First-principles data

Experimentally, unstrained SrTiO3 (Pm-3m) has a volume of 11.91 Å³/atom (diffraction). r²SCAN gives cubic STO (-1.5% strain applied along the [111] axis) a volume of 11.9 Å³ per atom.

GGA-PBE predicts that InGaAlSb3 (Imm2) (+2% biaxial strain in the (100) plane) has an energy relative to the unstrained cell of 6.529 meV/atom and a mean in-plane stress, positive in tension of 1.676 GPa.

HSE06@PBE gives ordered In0.625Ga0.375Se (C2, #5) (lattice parameters set to In5Ga3Te8 values) a calculated smallest direct gap of 1.664 eV.

PBEsol+U gives Cd2Mn3O8 (C2/m) (-3% biaxial strain in the (010) plane) a net magnetic moment of 0.69 μB per atom.

GGA-PBEsol predicts that SrMnSi (P4/nmm, #129) has a net magnetic moment of 0.67 μB per atom.

B3LYP predicts that K2MgCrF6 (I4/mmm, #139) (P = 5 GPa) has a net magnetic moment of 0.40 μB per atom.

BKS (force field) gives alpha-cristobalite SiO2 (P41212) an energy relative to the P6222 structure of 45.38 meV/atom.

GGA-PBE predicts that Sc2O2Te (I4/mmm, #139) (-1% strain applied along the [001] axis) has an energy relative to the unstrained cell of 0.727 meV/atom and a uniaxial stress, positive in tension of -1.330 GPa.

LDA predicts that WNi2Al (Fm-3m) (on the lattice of TiNi2Al) has a density of states within about 0.2 eV of the Fermi level of 0.639 states/eV per atom, a mean Fermi velocity of 4.074 10⁵ m/s and a largest spin moment on one atom of 0.000 μB.

GGA-PBEsol gives Sn3S2Se (P-3m1, #164) a bulk modulus of 58 GPa.

revPBE predicts that VReSe4 (P-6m2) has a calculated band gap of 0.00 eV.

GGA-PBE gives B2 cobalt aluminide (Pm-3m, #221) a density of states within about 0.2 eV of the Fermi level of 0.430 states/eV per atom, a mean Fermi velocity of 2.837 10⁵ m/s, a Drude plasma energy (mean over directions) of 3.963 eV and a resistivity times mean free path, ρλ (mean over directions) of 17.19 10⁻¹⁶ Ω m².